PBEsol predicts that Ag6 Ga1 Hg1 (P4/mmm, tetragonal) has a frequency of the lowest Γ-point optical mode (negative values denote imaginary frequencies) of 64.05 cm^-1.

PBEsol predicts that CeNi2P2 (I4/mmm) has a ΔHf of -1.08 eV atom⁻¹.

WC gives Ag1 Al2 As1 Se2 (I-4m2, tetragonal) (remark: without LO-TO splitting) a top zone-centre optical mode of 399 cm^-1.

r2SCAN gives Cd2 Sn2 Sr1 (P2_1/m, monoclinic) (on the lattice of SrZn2Sn2) a bulk modulus B0 of 90 GPa.

BLYP gives B2 HfRu a mean atomic volume of 17.7 A^3/atom. Experimentally, HfRu (Pm-3m) has a volume of 16.77 Å³/atom (diffraction).

r2SCAN predicts that Na2ScFeO4 (P2/m) has a magnetic moment per atom of 0.62 Bohr magnetons per atom.

HSE06+D3(BJ) gives ordered Ge0.5Sn0.5STe (P-3m1, trigonal) (on the lattice of HfSnS2Te2) a calculated energy gap of 0.00 eV.

PBEsol+D3(BJ) gives B2 N4 P1 Sb3 (I-4m2, tetragonal) a calculated energy gap of 0.00 eV.